Formula, Space group, System, Theory, Remark, Result, expt.
Nb2TiNi, P4mm, -, HSEsol, -, theoretical energy band gap 0.0 eV, -
GaMg₂KO₄, I-42m, -, MACE-MPA-0 (machine-learned potential), -, V/N 14 Å³ per atom, -
AuCs₃I₂, I4/mmm, -, WC, doubtful: it includes the strain energy of another functional's geometry, formation energy -1.2 eV/atom, -
tetragonal scheelite bismuth orthovanadate, -, (001) in-plane biaxial strain of -1%, r2SCAN meta-GGA, -, V/N 13 Å³ per atom, unstrained BiVO4 (Pbcn): volume 13.51 Å³/atom (diffraction)
TaPt3, Pm-3m, on the lattice of TaRu3, DFT (PBEsol), -, electron-phonon resistivity at 300 K 39 uOhm cm, -
LiAgPb2I6, R3, at 8 GPa, mBEEF, -, theoretical energy band gap 2.8 eV, -
SnCa₆Se₂S₆, Fm-3m, -, PET-OMat-S (machine-learned potential), without LO-TO splitting, highest phonon wavenumber at q = 0 (without LO–TO splitting) 285 cm-1, -
AlGa₂AsSb₂, I-4m2, -3% [110] uniaxial strain, DFT-LDA, -, V/N 21 Å³ per atom, -
AgCu₂B, R3m, at the lattice parameters of Pd₂AgB, DFT (PBEsol), -, product of resistivity and electron mean free path in the ab plane 9.543 10⁻¹⁶ Ω m²; ρλ product along [001] 12.48 10⁻¹⁶ Ω m², -
A15 Nb3Sn, Pm-3n, -, r2SCAN meta-GGA, -, V/N 19 Å³ per atom, volume 18.49 Å³/atom (diffraction)
NbBaP₂O₈, C2/m, +0.75% [100] uniaxial strain, r2SCAN meta-GGA, -, unit cell dimension a 8.481 angstrom; b-axis lattice constant 5.309 angstrom; unit cell dimension c 7.855 angstrom; crystal density 3.958 g/cm^3; average nearest-neighbour interatomic distance 1.673 angstrom; shortest P nearest-neighbour distance 1.509 angstrom, -
GaCdAsSe, R3m, -, PET-OMat-S (machine-learned potential), -, V/N 27 Å³ per atom, -
Ni2AgIn, P4/mmm, -, HSE12s, without LO-TO splitting, highest phonon wavenumber at q = 0 (without LO–TO splitting) 217 cm-1, -
Ta₃HfC₂As₂, P3m1, -, DFT (PBEsol), -, average DOS within approximately ±0.2 eV of the Fermi level 0.238 states/eV per atom; isotropic shear modulus μ (Hill approximation) 141.5 GPa; Young's modulus (Voigt–Reuss–Hill average) 350.7 GPa; elastic stiffness coefficient c11 368.9 GPa; elastic stiffness coefficient c12 118.7 GPa; elastic stiffness coefficient c13 164.8 GPa, -
CoTiSi, P4/nmm, pressure: 15 GPa, DFT (PBEsol), without LO-TO splitting, highest phonon wavenumber at q = 0 (without LO–TO splitting) 477 cm-1, -
Nb₄Ti, C2/m, -, SG4, -, average DOS within approximately ±0.2 eV of the Fermi level 1.501 states/eV per atom, -
AlGaNP, P3m1, pressure: 1.5 GPa, MS-B86bl, -, V/N 16 Å³ per atom, -
orthorhombic mercury oxide, -, (001) in-plane biaxial strain of -2%, PBEsol+D3(BJ), doubtful: it relaxed to a cell whose proportions differ from the given one's by over 8%, ΔE vs. the undeformed cell 3.360 meV/atom; average of the two in-plane principal stresses (tension taken as positive) -1.923 GPa, -
KHSe, R3m, -, DFT-LDA, -, formation energy -0.7 eV/atom, KHSe (R-3m): formation enthalpy -150 kJ/mol
Pd₂PtSc, P4/mmm, pressure: 15 GPa, DFT (PBEsol), -, theoretical energy band gap 0.0 eV, -
WMoO₆, P-1, -, BEEF-vdW, -, V/N 14 Å³ per atom, -
GaCaH₅, P2₁, -, r2SCAN meta-GGA, -, theoretical energy band gap 2.9 eV, -
TiSTe, P-6m2, at the lattice parameters of MoSTe, HISS, doubtful, net magnetic moment μ 0.2 μ_B/atom, -
Al₂Ga₄P₃As₃, P-4m2, -, PET-OMat-S (machine-learned potential), -, V/N 22 Å³ per atom, -
YSbO₃, R3m, -, DFT (PBEsol), -, static ε_r 9, -
NbVPt8, Cmmm, -, DFT-LDA, -, average DOS within approximately ±0.2 eV of the Fermi level 1.055 states/eV per atom, -
Be2Zn3S5, R3m, -, r2SCAN meta-GGA, -, m_h* (harmonic average over directions) 0.565 m_e, -
BiTl₂CsF₆, R3, -, r2SCAN meta-GGA, -, m_h* (harmonic average over directions) 2.388 m_e, -
BaZnGa2Al, I-4m2, -, DFT (PBEsol), without LO-TO splitting, highest phonon wavenumber at q = 0 (without LO–TO splitting) 251 cm-1, -
hexagonal Mn3Ge, P63/mmc, -0.75% uniaxial strain along [0001], HSE06 hybrid DFT, -, theoretical energy band gap 0.0 eV, "unstrained Mn3Ge (phase not stated): band gap 0 eV (a metal, no gap)"
AuTa, Cmme, -, SG4, -, formation energy -0.1 eV/atom, -
Cu₈Ru, I4/mmm, at the lattice parameters of RuNi₈, DFT (PBEsol), -, minimum optical phonon frequency ω_min at the Γ point (imaginary modes negative) 163.2 cm-1, -